With hybrid DFT (HSE06), we obtain for PbB2O3F2 (P3) a calculated band-gap energy of 6.9 eV. Calculations on HfSnO4 (Pnc2, no. 30) with hybrid DFT (HSE06) yield a calculated band-gap energy of 4.8 eV. With hybrid DFT (HSE06), we obtain for LiCdBi (F-43m) a calculated band-gap energy of 0.0 eV. Calculations on β-MnSe with hybrid DFT (HSE06) yield a calculated band-gap energy of 3.3 eV. Measurements on MnSe (F-43m) find a band gap of 3.4 eV (film). With hybrid DFT (HSE06), we obtain for CdHfO3 (R3c, no. 161) a calculated band-gap energy of 4.1 eV. With GW (G0W0@r2SCAN), we obtain for Sb2Se2S (Pnma, no. 62) (start: r²SCAN) a calculated band-gap energy of 1.6 eV. In experiments on Sb2Se2S (alloy, Pnma), the band gap is 1.25 eV (nanostructure, optical absorption). Calculations on Tl2CuNiF6 (P4/mbm, no. 127) with r2SCAN+rVV10 yield a calculated band-gap energy of 1.3 eV. With DFT (r2SCAN), we obtain for SrV2B6 (Immm, no. 71) a calculated band-gap energy of 0.0 eV. With hybrid DFT (HSE06), we obtain for KBiO2 (Fdd2, no. 43) a calculated band-gap energy of 3.6 eV. Calculations on Rb2RhH5 (Cmcm, no. 63) with hybrid DFT (HSE06) yield a calculated band-gap energy of 2.4 eV. With hybrid DFT (HSE06), we obtain for Na4SiO4 (P4_2/nmc, no. 137) a calculated band-gap energy of 5.2 eV. Calculations on HgBrCl (Pnma, no. 62) with hybrid DFT (HSE06) yield a calculated band-gap energy of 3.5 eV. With DFT (r2SCAN), we obtain for KTlTi2S4 (R-3m) a calculated band-gap energy of 0.0 eV. Calculations on UNpSe5 (Pmmn) with DFT (r2SCAN) yield a calculated band-gap energy of 0.0 eV. Calculations on ThOsSe (F-43m, no. 216) with DFT (r2SCAN) yield a calculated band-gap energy of 0.0 eV. With DFT (r2SCAN), we obtain for Cu2ZnO4 (Imma, no. 74) a calculated band-gap energy of 0.0 eV. Calculations on Mg2BN2Br (C2/c, no. 15) with hybrid DFT (HSE06) yield a calculated band-gap energy of 4.6 eV. With hybrid DFT (HSE06), we obtain for CsBaP7 (P2_1/m, no. 11) a calculated band-gap energy of 2.3 eV. Calculations on GaP (P6_422, no. 181) with hybrid DFT (HSE06) yield a calculated band-gap energy of 0.9 eV. Measurements on GaP (phase not stated) find a band gap of 2.26 eV (near room temperature). Calculations on BaSr2S4 (Immm, no. 71) with hybrid DFT (HSE06) yield a calculated band-gap energy of 3.0 eV. Calculations on Li3TaS4 (P-43m, no. 215) with hybrid DFT (HSE06) yield a calculated band-gap energy of 4.2 eV. With DFT (r2SCAN), we obtain for NiPd2Te2 (Ibam, no. 72) a calculated band-gap energy of 0.0 eV. With DD-RSH-CAM with spin-orbit coupling, we obtain for BiMg2AlSe5 (P3m1, no. 156) a calculated band-gap energy of 1.6 eV. Calculations on GeTe (P-43m, no. 215) with r2SCAN+D4 yield a calculated band-gap energy of 0.1 eV. Measurements on GeTe (R3m) find an optical gap of 0.8 eV (crystalline, approximate absorption edge, probably Burstein-shifted above the true gap).